DFT results

colquiriite-type LiCaVF₆; LDA (VWN); total magnetic moment per atom: 0.22 μ_B/atom
ordered Ga₀.₅Al₁.₅O₃ [Cm], +1.6% [001] uniaxial strain, lateral dimensions fixed; PBE; calculated min. direct gap: 4.049 eV [experiment: Ga0.5Al1.5O3 (alloy, R-3c): band gap 7.88 eV (film, XPS energy-loss onset)]
TiSi [Cmmm]; PET-MAD-S 1.6 (machine-learned potential); lowest ω_opt(Γ) (< 0 if imaginary): 157.1 1/cm
ordered PtSi₀.₅Ge₀.₅ [Pmc2₁]; PET-OMAD-S (machine-learned potential); atomic volume: 15.5 Å³/atom
rutile-type ZrO₂, -0.75% isotropic strain within the (001) plane; PBEsol; E(ε) − E(0): 1.724 meV per atom; ⟨σ_∥⟩ (tension positive): -2.595 GPa
Mo2CuAl [P4/mmm]; PBE (remark: without LO-TO splitting); highest phonon wavenumber at q = 0 (without LO–TO splitting): 330 1/cm
SrPbZrSnO₆ [I4̄]; PBE; lowest ω_opt(Γ) (< 0 if imaginary): -86.53 1/cm
Sr₂YFe₃O₈ [P4/mmm]; PBE+U; ΔE_f: -2.59 eV/atom
Y5N3P2 [R-3m]; PBE; density of states within about 0.2 eV of the Fermi energy: 0.157 states/eV per atom
fcc Ni; revPBE; total magnetic moment per atom: 0.63 μ_B/atom [experiment: saturation moment per atom 0.6 μB (bulk value)]
PdAu₄Cu₃Sn₄ [C2/m]; LDA; ΔE_f: -0.13 eV/atom
β-WSi₂; PBE; cell length a: 4.619 Å; c-axis lattice parameter: 6.651 Å; ρ_calc: 9.732 g/cm3; average nearest-neighbour interatomic distance: 2.581 Å; smallest separation between any tungsten atom and another atom: 2.593 Å [experiment: a = 4.614, c = 6.414 Å (hexagonal), density 10.12 g/cm³ (CrSi2 type (C40), X-ray density)]
MnFeCo₆ [P4/mmm], ε_[110] = -2.4%, uniaxial; LDA; density of states within about 0.2 eV of the Fermi energy: 1.549 states/eV per atom; spin polarization near the Fermi level: 24.64 %; max. atomic spin moment m_s: 1.907 Bohr magnetons; axial stress under uniaxial loading (tensile positive): -12.46 GPa
ordered BaTi₀.₅Zr₀.₅O₃ [P4/mmm], ε_[100] = -1%, uniaxial; rigid-ion Morse (force field); E(ε) − E(0): 1.157 meV per atom; axial stress under uniaxial loading (tensile positive): -2.691 GPa
MnCoPI [P3m1]; PBEsol; total magnetic moment per atom: 1.11 μ_B/atom
tetragonal InTe [I4/mcm]; r2SCAN; ΔE_f: -0.39 eV/atom [experiment: formation enthalpy -17.2 kcal/mol (298 K)]